Computed values

- Ti8SrBa7O24 (No. 107): HSE06 hybrid DFT calculated band gap 3.3 eV
- AuZn4LiSi4F30 (No. 2): DD-RSH-CAM with spin-orbit coupling calculated band gap 5.9 eV
- AgAuScInO4 (R3m): r2SCAN+rVV10 calculated band gap 0.5 eV
- hematite (Fe2O3): HSE06 hybrid DFT calculated band gap 3.4 eV; vs lab value: band gap = 2.2 eV (α, pure)
- FeSi7H6 (No. 215): HSE06 hybrid DFT calculated band gap 1.6 eV
- Al4HgO7 (No. 15): HSE06 hybrid DFT calculated band gap 3.9 eV
- Rb17Sc3In16Hf2O40 (Pm): HSE06 hybrid DFT calculated band gap 2.6 eV
- rock-salt CaTe (No. 225): HSE06 hybrid DFT calculated band gap 2.3 eV; vs lab value: optical gap = 4.1 eV